First-principles data

HSE06 hybrid DFT run on chalcopyrite zinc silicon arsenide (I4̄2d), pressurized to 1.5 GPa finished: computed minimum direct energy gap = 1.761 eV; vs experimental value: ZnSiAs2 (I-42d) at ambient pressure: smallest direct gap 2.13 eV (300 K, A transition, electroreflectance)
HSE06 hybrid DFT run on Ge₅Si (I4̄m2), (001) in-plane biaxial strain of +1.6% finished: computed minimum direct energy gap = 0.840 eV, energy relative to the unstrained structure = 3.917 meV/atom, mean in-plane normal stress in the tension-positive convention = 2.015 GPa
HSE06 hybrid DFT run on PbMg₂GeP₄ (I4̄), lattice parameters set to Mg₂PbGeAs₄ values finished: computed minimum direct energy gap = 1.186 eV
GW (G0W0 from HSE06) run on wurtzite zinc selenide, (112̄0) in-plane biaxial strain of -1% finished: computed minimum direct energy gap = 3.008 eV; vs experimental value: ZnSe (P63mc): band gap 2.87 eV (at 15 K, by transmission spectroscopy, on a single crystal)
revM06 run on Ruddlesden–Popper Ti₂Sr₃O₇ (I4/mmm), (001) in-plane biaxial strain of +0.8% finished: computed minimum direct energy gap = 5.713 eV
PBE0-1/3 run on ZnCa₃O₄ (Cmmm) finished: computed minimum direct energy gap = 6.121 eV
HSE06 hybrid DFT run on rutile SnO2 (P42/mnm), -0.75% biaxial strain in the (100) plane finished: computed minimum direct energy gap = 2.888 eV; vs experimental value: unstrained SnO2 (rutile, P42/mnm): band gap 3.7 eV (0 K)
r2SCAN meta-GGA run on La₂MgSiO₆ (R3̄) finished: computed minimum direct energy gap = 4.641 eV
r2SCAN meta-GGA run on YNa₂SbS₄ (P2/m) finished: computed minimum direct energy gap = 1.956 eV
HSE06 hybrid DFT run on ordered Ge₀.₆Si₀.₄ (I4₁/amd) finished: computed minimum direct energy gap = 0.936 eV
evGW0@PBEsol run on K2Mg2PSb (P4mm) finished: computed minimum direct energy gap = 2.174 eV
mBJ run on lead diselenide (Pnnm) finished: computed minimum direct energy gap = 1.029 eV